compound  space group  method  remark  result  experiment
CuAu31S16  #166  B3LYP  -  calculated E_gap 3.22 eV  -
Ca3CoRhO6  #15  r2SCAN+U  the magnetic order is undecided  largest local moment 2.65 μ_B; saturation magnetization 0.00 T; energy gain of the FM state over the most stable alternative spin configuration -1 meV per magnetic atom  Ca3CoRhO6 (R-3c): ordered moment = 3.7 μB (for Co, along c, ordered trigonal prismatic Co site, neutron diffraction), saturation moment per atom = 0.3636 μB (in a saturating field, field-induced saturation magnetisation)